Computed values

At the BLYP level, Rb2AgTeH [P4/mmm] shows a calculated E_gap of 0.00 eV.
At the GGA-PBEsol level, Mg3BAsO3 [P63/mmc] shows a ΔE_f of -1.92 eV per atom.
According to rev-vdW-DF2, Zr₂Hf₄Mg₃ [No. 2] (at 4 GPa) has a D(E) averaged from about 0.2 eV below to about 0.2 eV above E_F of 0.571 states/eV per atom.
According to GGA-PBEsol, In₂AuZr [No. 123] has a D(E) averaged from about 0.2 eV below to about 0.2 eV above E_F of 0.407 states/eV per atom and an average electron speed at the Fermi level of 5.845 10⁵ m/s.
At the r²SCAN level, lithium hexafluoroniobate [No. 12] shows a ΔE_f of -3.38 eV per atom.
At the GGA-PBEsol level, K2PbI4 [C2/m] shows a bulk modulus of 12 GPa.
At the CAM-B3LYP level, calcium stannate [No. 148] (-1% uniaxial strain along [11-20]) shows a calculated E_gap of 8.00 eV. In experiments on unstrained CaSnO3 (R-3), the band gap is 4.4 eV (powder, optical absorption).
At the PET-OMAD-S (machine-learned potential) level, ZnMg₂S₃ [No. 193] shows a ΔE_f of -1.20 eV per atom.